Compound	Symmetry	System	measured	Theory	Remark	Result
Hf2GaN	#166	Ta dopant on a Hf site, substitution level 1/14	-	optB88-vdW	doubtful: it includes the strain energy of another functional's geometry	substitution energy 1.19 eV
LiO	C2/m	Na substituting for Li, 1 in 24	undoped LiO (P63/mmc): optical gap = 3.0 eV (powder, 295 K, UV/Vis diffuse reflectance)	RS-DDH	-	theoretical widest gap near the Fermi level 7.078 eV; theoretical gap between filled and empty levels 7.078 eV
V2Ta3Nb2C7	#160	O dopant on a C site (site 3 of 7), doped with 4.76% oxygen	-	rev-vdW-DF2	-	density of states within about 0.4 eV of the Fermi level 0.385 states/eV per atom
RbTlS	C2/m	(110) surface, 16.8 Å film	-	DFT (r2SCAN)	-	electron affinity 2.13 eV
SrCu4Ga4(100) surface	#87	slab thickness = 8.3 Å	-	hybrid DFT (HSE06)	doubtful: it includes the strain energy of another functional's geometry	surface energy 0.95 J/m²
FrNaH2	P4/nmm	-	-	MS-PBEl	doubtful: it includes the strain energy of another functional's geometry	energy of formation -0.17 eV per atom
AlS	C2/m	-	-	r²SCAN+D3(BJ)	doubtful	mean electron mass 0.48 electron masses
TiWNi2Si2	P21/m	Cu substituting for Ni (site 2 of 2), 1 in 8	-	hybrid DFT (HSE06)	-	substitution energy 1.06 eV
YbCu4Cd	#216	neutral Cd vacancy, 24-site supercell	-	DFT (r2SCAN)	doubtful	density of states within about 0.4 eV of the Fermi level 2.118 states/eV per atom
CaRuCoAs2	#119	-	-	DFT (PBEsol)	-	volume 16.9 Å³ per atom
Nb5Si3	#69	Sr dopant on a Nb site (site 1 of 3), substitution level 1/20	-	rMS-RPBEl	doubtful: it includes the strain energy of another functional's geometry	substitution energy 5.57 eV
Cd6S4TeSe	C2	-	-	DFT (r2SCAN)	-	density 6.294 g/cm³; mean distance to the nearest neighbour 2.692 Å; lattice constant a 6.875 Å; lattice constant b 11.96 Å; lattice constant c 6.866 Å; β of the conventional cell 109.4 °
Mg3RuPd2In2Ge	#38	-	-	DFT (r2SCAN)	-	energy of formation -0.42 eV per atom
Ca4Al3GaO10	#8	-	-	DFT (r2SCAN)	-	energy of mixing from Ca2Ga2O5 and Ca2Al2O5 in the Ima2 structure -0.556 meV/atom
MgRuGa	Amm2	(100) surface, 6.3 Å film	-	r²SCAN+SOC	doubtful: it includes the strain energy of another functional's geometry	surface energy 1.44 J/m²
Nb2TiVO8(100) surface	#44	slab thickness = 10.0 Å	-	DFT (r2SCAN)	doubtful: a label or description may not fit the structure that was computed	net moment 0.25 μB per atom